DFT results

When the point defect Bi_Ca in perovskite CaSnO3 (on 1 of 8 sublattice sites) is calculated with OFR2, the computed maximum gap around the Fermi energy is 2.178 eV and the computed HOMO-LUMO gap is 0.000 eV. In the lab, undoped CaSnO3 (Pnma) shows a band gap of 4.4 eV (powder, diffuse reflectance).